InGa3Al2P6 (Cm) / HSE06@PBE / theoretical band gap: 2.2 eV
Al4PAs3 (Amm2) / DFT-PBE / lowest optical phonon at the zone centre (negative if imaginary): 76.50 cm⁻¹
Cr2AlNbSe6 (R3), biaxially strained by +1.5% in the (0001) plane, cell otherwise fixed / DFT-r2SCAN / net magnetic moment: 0.4 μB/atom
ScGaMgO4 (R3m) / DFT (LDA) / volume: 11 Å³/atom
CsAgF2 (P4/mmm) / GW (G₀W₀@PBE) / theoretical smallest direct gap: 3.877 eV
Ta2MoLi (Fm-3m) / DFT-PBEsol / volume: 16 Å³/atom
Ag3Sb (Pmm2), -2% biaxial strain in the (100) plane / DFT-r2SCAN / volume: 20 Å³/atom; vs lab value: unstrained Ag3Sb (Pmm2): volume 18.69 Å³/atom (diffraction)
SrMgS2 (P4/mmm) / AM05 / theoretical band gap: 1.6 eV
AgBiF4 (R-3m) / DFT (LDA) / shear modulus (Hill average): 24.84 GPa / Young's modulus (Hill average): 67.85 GPa / elastic constant C11: 150.4 GPa / elastic constant C12: 79.85 GPa / elastic constant C13: 60.29 GPa
nickel metaphosphate (P-31m) / DFT (LDA) (remark: not the ground state) / largest spin moment on one atom: 1.609 μB
PtCoGeSi (Pmn21) / rev-vdW-DF2 / density of states at the Fermi level: 0.184 states/eV per atom
PbSnSSe (R3m) / WC / volume: 33 Å³/atom
AlInAs2 (P-3m1) / rVV10 / volume: 26 Å³/atom
LuYO3 (P3m1), on the lattice of LaYO3 / DFT-PBE / mean distance from the Lu site to its 7 nearest neighbours: 2.470 Å
Mg2CdZn3O6 (Pmmm), (001) plane strained biaxially by +0.8% / PBE0@PBE / theoretical band gap: 3.3 eV
Fe2PtNi2 (Cm), biaxially strained by +3% in the (001) plane, cell otherwise fixed / DFT-PBEsol / net magnetic moment: 1.4 μB/atom